Er2Ti2O7 (Fd-3m)
functional: r2SCAN+U
V/N: 11.5 Å³/atom

Mg₅NaNb₅O₂₁S (P1)
functional: r2SCANh
V/N: 12.8 Å³/atom

LiAg3O4 (P2/m)
functional: r²SCAN
V/N: 12.9 Å³/atom

LiSc2Zr3Ni4CuPb2Sn3 (I-4m2)
functional: r2SCAN+rVV10
V/N: 18.5 Å³/atom

Ir3PtGaGe3 (Pm)
functional: r²SCAN
V/N: 15.9 Å³/atom

K3SbS3 (P213)
functional: r2SCAN+rVV10
V/N: 29.5 Å³/atom

AlMn (Pnma)
functional: r²SCAN
V/N: 14.0 Å³/atom

SrTe₄Y₂ (Pnma)
functional: r2SCAN+rVV10
V/N: 34.1 Å³/atom

Co8OsO4(SO4)7 (Pm)
functional: r2SCAN+U
V/N: 11.4 Å³/atom

CsRhPdSb2 (I-4m2)
functional: r2SCAN+rVV10
V/N: 28.6 Å³/atom

ScSe₂ (P-3m1)
functional: r2SCAN+rVV10
V/N: 24.5 Å³/atom

Ti3Os2Cd2 (I4/mmm)
functional: r²SCAN
V/N: 16.8 Å³/atom

PrCoGe (P4/nmm)
functional: r²SCAN
V/N: 20.5 Å³/atom
experiment: volume 19.67 Å³/atom (diffraction)

N₅Ti₄ (Fmmm)
functional: r²SCAN
V/N: 10.4 Å³/atom

Sn₂Zr (Fddd)
functional: r²SCAN
V/N: 22.8 Å³/atom

V4P3S (P63/mmc), no spin
functional: r²SCAN
V/N: 13.2 Å³/atom

Ca2HgAl (Fm-3m)
functional: r²SCAN
V/N: 26.3 Å³/atom

BBe₄NO₄ (R3m)
functional: r²SCAN
V/N: 6.6 Å³/atom

CaO₁₂Pt₃Ti₄ (Im-3)
functional: HSE06
V/N: 10.5 Å³/atom

Bi₂Mg₂Sr₆Te₅ (R-3m)
functional: r2SCAN+rVV10
V/N: 35.3 Å³/atom

Al₁₂BaCd₄S₁₂Se₉ (Cmm2)
functional: r2SCAN+rVV10
V/N: 23.9 Å³/atom

Cd₇Hg₈O₁₆Pd (P2₁/c)
functional: HSE06
V/N: 16.5 Å³/atom

AsMo₃Sb₆ (I4/mmm)
functional: r2SCAN+rVV10
V/N: 21.4 Å³/atom

CoCu6Sn6Sb2 (P-3m1)
functional: r²SCAN
V/N: 19.2 Å³/atom

La₂Mg₂O₁₂SbSr₂Ta (P2₁)
functional: HSE06
V/N: 12.7 Å³/atom

Cu₂O₈Ti₃ (C2/m)
functional: r2SCAN+U
V/N: 10.9 Å³/atom

O₇Si₂Te (Pa-3)
functional: r²SCAN
V/N: 13.3 Å³/atom

Ta4OsAu2 (I4/mmm)
functional: r²SCAN
V/N: 17.1 Å³/atom

FI₁₃Nb₆ (Cc)
functional: r2SCAN+rVV10
V/N: 34.5 Å³/atom

GaNaTe₂ (I4/mcm)
functional: r2SCAN+rVV10
V/N: 28.3 Å³/atom

MgPt₃ (Pm-3m)
functional: r²SCAN
V/N: 15.2 Å³/atom
experiment: MgPt3 (P4/mmm): volume 14.00 Å³/atom (diffraction)

CsGe₄Li₁₂Na₃O₁₆ (I4/m)
functional: r²SCAN
V/N: 11.2 Å³/atom